DFT results

Calculations on NbW4V5 [No. 123] with DFT-LDA yield an average volume per atom of 14.1 Å^3/atom.
Calculations on C4H4As8 [P21/c] (at 16 GPa) with r2SCAN meta-GGA yield an average volume per atom of 12.8 Å^3/atom.
Experimentally, SnS (Fm-3m) at ambient pressure has a volume of 24.39 Å³/atom (diffraction). Calculations on rocksalt SnS (P = 4.5 GPa) with revTPSS yield an average volume per atom of 22.7 Å^3/atom.
With r2SCAN meta-GGA, we obtain for LaScAg2Cd2Sb4 [No. 156] an average volume per atom of 27.0 Å^3/atom.
Calculations on ZnAl2GeN4 [No. 121] with DFT-LDA yield an average volume per atom of 10.6 Å^3/atom.
Calculations on C5H10N2Te2 [No. 15] (P = 6 GPa) with r2SCAN+D4 yield an average volume per atom of 8.6 Å^3/atom.
With PET-OMat-S (machine-learned potential), we obtain for WNi4Ag3 [No. 139] an average volume per atom of 13.9 Å^3/atom.
Calculations on CaPb3Ge2O8 [No. 5] (+0.5% uniaxial strain parallel to [010]) with DFT (PBEsol) yield an average volume per atom of 15.1 Å^3/atom.